Computed values

crystal & symmetry & method & remark & theoretical band gap [eV] & measured \\
\hline
Ca3Nb2O8 & I4_1/a, #88 & G0W0 with spin-orbit coupling & - & 5.77 & - \\
K2NiF4-type AlCaNdO4 & I4mm, #107 & r2SCAN+rVV10 & 4f levels left out & 3.55 & - \\
rock-salt HgS & Fm-3m & hybrid DFT (HSE06) & - & 0.00 & HgS (P3121): band gap 2.1 eV (red form) \\
GeSc4Te3 & Cmmm, #65 & DFT (PBEsol) & - & 0.00 & - \\
Ba4O6Pd & R-3c, #167 & HSEsol & - & 2.98 & - \\
Mg5VO6 & C2/m & hybrid DFT (HSE06) & - & 3.24 & - \\
BaZnPF & P4/nmm & hybrid DFT (HSE06) & - & 1.22 & - \\
Al2SeTe2 & Imm2, #44 & hybrid DFT (HSE06) & - & 2.71 & - \\
InSbTe3 & R3m & HSEsol & - & 0.24 & - \\
AgBHg2S4 & Pmn2_1, #31 & hybrid DFT (HSE06) & - & 1.70 & - \\
germanium telluride (GeTe) & Pnma, #62 & r2SCAN+D4 & - & 0.42 & GeTe (distorted rock salt, R3m): band gap 0.6 eV \\
GeO6TeZn & P312, #149 & an optimally tuned hybrid with spin-orbit coupling & - & 4.79 & - \\
NiSnTh & F-43m, #216 & hybrid DFT (HSE06) & - & 0.56 & - \\
In2O6SnZn & R3, #146 & hybrid DFT (HSE06) & - & 2.97 & - \\
AgCdGaTe3 & C222_1, #20 & hybrid DFT (HSE06) & - & 1.29 & - \\
orthorhombic LaScO3 & Pnma & hybrid DFT (HSE06) & - & 5.86 & band gap 6.0 eV (onset of optical conductivity) \\
Ag2GaInO4 & C2/m, #12 & hybrid DFT (HSE06) & - & 1.75 & - \\
LiGe3SbTe5 & Cm & hybrid DFT (HSE06) & - & 0.82 & - \\
AgHg2SbF6 & P-31m & hybrid DFT (HSE06) & - & 0.00 & - \\
TiFeSb & F-43m & vdW-DF-cx & - & 0.00 & - \\
GePY2 & Cmcm, #63 & DFT (r2SCAN) & - & 0.00 & - \\
NaSbP2S6 & P21 & hybrid DFT (HSE06) & - & 2.97 & - \\
CaO5Sn2 & Pbam, #55 & hybrid DFT (HSE06) & - & 3.92 & - \\
sodium yttrium oxide (NaYO2) & C2/c, #15 & hybrid DFT (HSE06) & - & 5.99 & - \\